Calculated properties

monoclinic AlIn3NP3 [Cm, no. 8] by GFN1-xTB (tight binding) → volume 22 Å3/atom
rhombohedral zinc hafnium oxide ZnHfO3 [R3c, no. 161] by r2SCAN → mh* (harmonic average over directions) 2.720 m_e, highest zone-center phonon frequency of the computed cell 758.2 cm-1
TiVCo2Bi2 [P-4m2] by BLYP → electronic density of states near the Fermi level (within about 0.2 eV) 0.605 states/eV per atom, spin polarisation near the Fermi level 97.40 %, largest local magnetic moment (spin contribution) 1.487 Bohr magnetons
rhombohedral Pb2Cd2S3Te [R3m, no. 160] by vdW-DF3-opt2 → electron effective mass 0.68 m_e
monoclinic CsRbMg3SiAs4 [P2, no. 3], [010], [100] shear strain component = +1.5% by LDA → calculated direct gap Eg,dir 1.044 eV
orthorhombic Ge8SiC [Imm2, no. 44], -1.2% equibiaxial strain in (001) by r2SCAN → electronic density of states near the Fermi level (within about 0.2 eV) 0.049 states/eV per atom, strain energy 3.062 meV atom⁻¹, average in-plane stress (σxx + σyy)/2 (tensile > 0) -2.056 GPa
monoclinic In2AlPSb2 [Cm, no. 8] by HSE06 → formation enthalpy -0.3 eV per atom
BaZnSi3 [I4mm] by r2SCAN → formation enthalpy -0.2 eV per atom
roquesite (CuInS2) by PET-OMAD-S (machine-learned potential) (remark: without LO-TO splitting) → top zone-centre optical mode 314 cm-1 [experimental value: highest zone-centre phonon 328 cm⁻¹ (infrared spectroscopy)]
CaGaAlSe2S2 [P21] by LDA → formation enthalpy -1.2 eV per atom
VZr2Se2S4 [C2/m] by LDA (remark: doubtful: it includes the strain energy of another functional's geometry) → ΔE_mix vs. P-31m VZr2S6 and P-31m VZr2Se6 1.780 meV atom⁻¹
trigonal AlGeO3 [P-31m, no. 162], at a pressure of 10 GPa by G0W0+BSE → lowest direct exciton binding energy 0.484 eV, optical gap (lowest bright exciton) 6.528 eV, refractive index n at 589 nm with electron-hole interaction 1.798
orthorhombic Ga4AlP4As [Imm2, no. 44], -0.8% equibiaxial strain in (010) by HSE06 → calculated band gap 2.1 eV
monoclinic K2Li4LaAcAs4 [C2/m, no. 12], +0.5% equibiaxial strain in (001) by PBEsol → volume 25 Å3/atom
TaWSe3S [Pm], -1.5% biaxial strain in the (001) plane by rVV10 (remark: doubtful: the cells may differ in a second way, such as a distortion that only some of them made, so their differences needn't come from the stated change; without LO-TO splitting) → top zone-centre optical mode 346 cm-1
rhombohedral La-Au-Ga compound LaAuGa2 [R-3m, no. 166], (0001) biaxial strain, ε∥ = +3%, ε⊥ = 0 by r2SCAN+SOC → calculated band gap 0.0 eV